Computed values

In experiments on SnS2 (P-3m1), the highest zone-centre phonon is 339 cm⁻¹ (single crystal, room-temperature far-infrared reflectivity). At the HSE06+D3(BJ) level, monoclinic SnS2 (space group P21/c) (remark: without LO-TO splitting) shows an ω_max(Γ) of 400 cm^-1.